Simulation summary

formula, symmetry, case, theory, remark, result, experiment
LaCs3F6, R-3, -, r²SCAN, -, ΔHf -3.51 eV per atom, -
YC4, Cmcm, -, r²SCAN, -, Allen–Dynes logarithmic average frequency 50.6 meV; r2SCAN-calculated λ × mean-squared phonon energy 2184 meV², -
AlPS4, I222, -, "r²SCAN+rVV10, averaged at 300 K", -, mean hole effective mass mh* 1.982 m₀, -
KHgBi, P3m1, -, r²SCAN+rVV10, -, density 6.81 g cm⁻³; decomposition energy (negative if stable) 22 meV per atom; crystal binding energy relative to isolated atoms 1.74 eV per atom; DOS(EF) 0.06 per eV per atom, -
OsZrSb, F-43m, -, anisotropic Eliashberg theory in PBEsol, -, anisotropic Eliashberg Tc 5.5 K, -
KBeAs, P4/nmm, -, HSE06, -, net magnetic moment μ 0.00 μB/atom, -
ScNaRb2Cl6, Fm-3m, -, r²SCAN+rVV10, -, volume 27.1 Å³/atom, -
MoSc2O6, P-31m, -, r²SCAN+rVV10, -, density 4.65 g cm⁻³; decomposition energy (negative if stable) 123 meV per atom; crystal binding energy relative to isolated atoms 6.51 eV per atom, -
MoBa3N3H, P-6m2, -, HSE06, -, net magnetic moment μ 0.00 μB/atom, -
ZnBa2Br6, R-3, -, r²SCAN, -, ΔHf -1.98 eV per atom, -
ThGeWO7, R3m, -, r²SCAN, -, total (electronic + ionic) dielectric constant 5.8, -
MnNaIO6, P312, -, "r²SCAN+U, averaged at 300 K", -, mean hole effective mass mh* 6.13 m₀, -
Pt2NiGe, P4/mmm, -, r²SCAN, -, ΔHf -0.27 eV per atom, -
TeS, P3221, -, r²SCAN, -, CBM effective mass 0.64 m₀, -
MnNaSb, Cmcm, -, r²SCAN+rVV10, -, hole effective mass in the heaviest direction 3.34 m₀; energy separation between the highest and second-highest valence bands at the VBM k-point 0.32 eV; smallest vertical gap to the next band up among states near the conduction band edge 0.00 eV; smallest energy separation to the next band among states near the valence band maximum 0.08 eV, -
In2YNa3O6, C2/m, -, "a calculation of effective masses (r²SCAN on HSE06's structure, without spin-orbit coupling)", -, hole effective mass in the lightest direction 2.82 m₀; hole effective mass in the heaviest direction 25.73 m₀; energy separation between the highest and second-highest valence bands at the VBM k-point 0.18 eV; smallest vertical gap to the next band up among states near the conduction band edge 3.57 eV; smallest energy separation to the next band among states near the valence band maximum 0.00 eV, -
Ca2La3Ge3, P63/mcm, -, PBEsol, -, largest atomic magnetic moment 0.06 μB; net magnetization 0.03 T; modulus of the electron spin polarization P(EF) 12 %, -
Si2N2ICl, Pc, -, r²SCAN+rVV10, -, volume 19.7 Å³/atom, -
LiAsP2O7, P1, no spin, r²SCAN, -, calculated smallest direct gap 4.89 eV, -
RuPd6Pt9P2, C2/m, -, r²SCAN, -, volume 14.9 Å³/atom, -
GePBr7, R3m, -, DD-r²SCANH with spin-orbit coupling, -, lowest direct band-to-band transition energy minus band gap in DD-r2SCANH 0.07 eV, -
NaBaBi, P63/mmc, -, r²SCAN+rVV10, -, volume 37.1 Å³/atom, NaBaBi (P-62m): volume = 36.16 Å³/atom (diffraction)
Al2GaAsS3, Cm, -, "r²SCAN+rVV10 with independent particles and HSE06's gap, where absorption reaches 1 per μm", "by direct transitions alone, 0.68 eV above the indirect gap", photon energy at which the absorption coefficient reaches 1 μm⁻¹ 2.77 eV, -
Ba2Ge2Se5, Pnma, -, r²SCAN+rVV10, -, volume 29.4 Å³/atom, -
AlLu3, P-62m, -, PBE, -, density 8.69 g cm⁻³; decomposition energy (negative if stable) 118 meV per atom; crystal binding energy relative to isolated atoms 4.09 eV per atom; DOS(EF) 1.28 per eV per atom, -
Rh3Ru2ReLi2, P-6m2, -, r²SCAN, the magnetic order is undecided, net magnetic moment μ 0.06 μB/atom, -
Rh5Mg2GeB2, P4/mbm, -, r²SCAN, -, density 8.62 g cm⁻³; decomposition energy (negative if stable) -102 meV per atom; crystal binding energy relative to isolated atoms 5.37 eV per atom; DOS(EF) 0.19 per eV per atom, -
PdAs2, P-1, -, r²SCAN+rVV10, -, density 7.40 g cm⁻³; crystal binding energy relative to isolated atoms 3.76 eV per atom; DOS(EF) 0.214 per eV per atom, "PdAs2 (pyrite, Pa-3): density = 7.93 g/cm³ (single crystal, calculated from the measured unit cell)"
PtCs2At6, I4/mmm, -, r²SCAN+rVV10, -, density 7.39 g cm⁻³; decomposition energy (negative if stable) 28 meV per atom, -
Ac2AsO4N3, P-1, -, r²SCAN, -, ion-clamped dielectric constant 3.29, -
2H-AlCuO2, -, -, r²SCAN+rVV10, -, volume 9.8 Å³/atom, volume = 9.99 Å³/atom (diffraction)
Ca2SbO6H3, Cm, -, r²SCAN, -, volume 11.7 Å³/atom, -